Computed values

Compound	Symmetry	Case	Theory	Remark	Result	experimental value
Hf3Ti2WN6	Pm	-	DFT-LDA	-	electronic density of states near the Fermi level (within about 0.4 eV) 0.368 states/eV per atom	-
As1 Br1 W1	-	atomically thin sheet	r2SCAN meta-GGA	-	a 3.290 Å; mean nearest-neighbour distance 2.583 Å; z_max − z_min of the atomic positions 3.527 Å; shortest W nearest-neighbour distance 2.565 Å; distance from W to its farthest first-shell neighbor 2.619 Å	-
orthorhombic Mo1 P3 Ta1 W1	#38	-	revTPSS	doubtful: it includes the strain energy of another functional's geometry	ΔE_f -0.69 eV atom⁻¹	-
B2 RuTa	Pm-3m	-	MS2	-	atomic volume 15.5 Å³ per atom	volume 16.19 Å³/atom (diffraction)
hexagonal Ag1 Ge1 Y1	#189	uniaxially strained by -1% along [11-20]	PET-OMat-S (machine-learned potential)	-	E_strain 0.676 meV/atom; uniaxial normal stress (compression negative) -1.024 GPa	-
monoclinic ordered Zr0.25Ti1.75N	#8	-2% biaxial strain parallel to (001)	DFT (PBEsol)	-	a 9.743 Å; b-axis length 5.963 Å; lattice parameter c 5.074 Å; mass density 5.437 g/cm³; mean nearest-neighbour distance 2.049 Å; shortest Zr nearest-neighbour distance 2.162 Å	-
hexagonal Ag1 Co1	#187	-	TPSS	-	magnetic moment per atom 0.89 μ_B/atom	-
rhombohedral Cd1 Pb1 Se1 Te1	#160	-	DFT (PBEsol)	-	bulk modulus B_0 56 GPa	-